Computed values

| Crystal | Symmetry | System | experiment | Functional | Remark | Result |
|---|---|---|---|---|---|---|
| monoclinic CoFe5MnGe | No. 8 | - | - | r²SCAN | - | net moment 2.18 μB/atom |
| InB3N3P | Amm2 | - | - | HSEsol | - | density of states within about 0.2 eV of the Fermi level 0.214 states/eV per atom |
| cubic SnIr7 | No. 225 | - | - | LAK | doubtful: the average over energy may be far from the value at the Fermi level itself, and can even change the other way | density of states within about 0.2 eV of the Fermi level 0.694 states/eV per atom |
| hexagonal GaCaAsO | No. 186 | - | - | SevenNet-l3i5 (machine-learned potential) | - | shear modulus (Hill average) 26.02 GPa; Young's modulus (Hill average) 67.41 GPa; elastic constant C11 104.2 GPa; elastic constant C12 48.79 GPa; elastic constant C13 30.61 GPa; elastic constant C33 77.12 GPa |
| orthorhombic SnCuPd2 | No. 59 | - | - | WC | doubtful: it includes the strain energy of another functional's geometry | energy of formation -0.38 eV/atom |
| trigonal Ge4Sn2STe5 | No. 156 | - | - | DFT-LDA | - | calculated smallest direct gap 0.386 eV |
| ScAuPd4 | F-43m | on the lattice of ErAuPd4 | - | PET-OMat-S (machine-learned potential) | - | shear modulus (Hill average) 44.83 GPa; Young's modulus (Hill average) 119.4 GPa; elastic constant C11 165.3 GPa; elastic constant C12 95.05 GPa; elastic constant C44 52.77 GPa; Poisson's ratio (Hill average) 0.332 |
| rhombohedral PtZnF6 | No. 148 | - | - | B3LYP | - | calculated smallest direct gap 4.538 eV |
| palmierite-type Mo2PbK2O8 | - | - | - | MACE-MPA-0 (machine-learned potential) | - | volume 18.0 Å³/atom |
| orthorhombic Al4RhRu3 | No. 65 | - | - | WC | - | density of states within about 0.2 eV of the Fermi level 0.635 states/eV per atom |
| trigonal In3TeS2 | No. 164 | - | - | r²SCAN+D3(BJ) | - | energy of formation -0.53 eV/atom |
| hexagonal ReW2S6 | No. 187 | - | - | HSE06+D3(BJ) | - | density of states within about 0.2 eV of the Fermi level 0.312 states/eV per atom |
| tetragonal Sc4AsS4 | No. 87 | - | - | MS1 | - | density of states within about 0.2 eV of the Fermi level 0.279 states/eV per atom |
| rhombohedral ordered Ta0.2Nb0.8N | No. 166 | - | - | r²SCAN | - | energy of formation -1.12 eV/atom |
| cubic In7Te | No. 225 | - | - | r²SCAN+SOC | doubtful: the k-mesh, or the interpolation on it, may be too coarse | density of states within about 0.2 eV of the Fermi level 0.356 states/eV per atom |
| HfNiGe | P-62m | - | - | PET-OMat-S (machine-learned potential) | - | shear modulus (Hill average) 60.73 GPa; Young's modulus (Hill average) 161.0 GPa; energy relative to the Pnma structure 55.62 meV/atom; Poisson's ratio (Hill average) 0.325; longitudinal speed of sound in a polycrystal 4.593 km/s; transverse speed of sound in a polycrystal 2.338 km/s |
| tetragonal zircon VBiO4 | - | - | - | DFT-LDA | - | mean electron mass 1.15 m_e |
| orthorhombic RhSrBaH5 | No. 44 | uniaxially strained by -2.4% along [100] | - | GGA-PBEsol | - | mean electron mass 0.65 m_e |
| W3Cr3C2N4 | P3m1 | - | - | GGA-PBEsol | - | density of states within about 0.4 eV of the Fermi level 0.685 states/eV per atom; spin polarisation near the Fermi level 31.65 %; largest spin moment on one atom 2.435 μB |
| monoclinic C18H10Cl2O2S2 | No. 14 | - | - | DFT-LDA | doubtful: it includes the strain energy of another functional's geometry | energy of formation -0.13 eV/atom |
| C6BrI2N3O6 | C2 | - | - | DFT-LDA | - | hole mass (harmonic mean over directions) 1.756 m_e |
| hexagonal SnRh2Ba | No. 194 | (10-10) plane strained biaxially by -3% | - | GGA-PBEsol | doubtful: the cell may not be fully relaxed | volume 23.4 Å³/atom |
| MnGeO2 | Cmc21 | +1% biaxial strain in the (010) plane | - | rev-vdW-DF2 | - | net moment 0.00 μB/atom |
| rhombohedral Ga2Co4FeMn | No. 166 | R-3m ordering, 50% unlike pairs | - | r²SCAN+rVV10 | doubtful: it includes the strain energy of another functional's geometry | energy of formation -0.24 eV/atom |
| triclinic C4H6N2O4 | No. 2 | at p = 3 GPa | C4H6N2O4 (P-1) at ambient pressure: volume = 9.08 Å³/atom (150 K, diffraction) | rVV10 | - | volume 7.9 Å³/atom |
| tetragonal NiPt3 | No. 123 | [001] axis strained by +1.6%, remaining dimensions unchanged | - | PBEsol+DMFT | - | largest lasting moment of a d shell in the paramagnet 0.363 μB; largest instantaneous moment of a d shell 1.068 μB; mass enhancement of the quasiparticles 1.325 |
| orthorhombic CoTiSi | No. 62 | uniaxially strained by +2% along [100] | - | LDA (VWN) | - | density of states within about 0.4 eV of the Fermi level 0.765 states/eV per atom |
| monoclinic HfScLu3N4 | No. 8 | shear strain of +1.5% between the [010] and [100] directions | - | optPBE-vdW | - | density of states within about 0.2 eV of the Fermi level 0.317 states/eV per atom |
| monoclinic C26H16O2 | No. 14 | (010) plane strained biaxially by +3% | - | r²SCAN+D3(BJ)-ATM | - | mean electron mass 2.14 m_e |
| orthorhombic Si2C3 | No. 44 | at p = 2 GPa | - | optB88-vdW | - | calculated band gap 0.00 eV |
| orthorhombic ordered Sn0.75Si0.25 | No. 44 | at p = 1 GPa | - | SOGGA | - | volume 29.7 Å³/atom |
| monoclinic TaHfS2Se2 | No. 12 | biaxially strained by -2.25% in the (100) plane, cell otherwise fixed | - | rev-vdW-DF2 | - | density of states within about 0.2 eV of the Fermi level 0.339 states/eV per atom; energy relative to the unstrained cell 12.69 meV/atom; mean in-plane stress, positive in tension -4.194 GPa |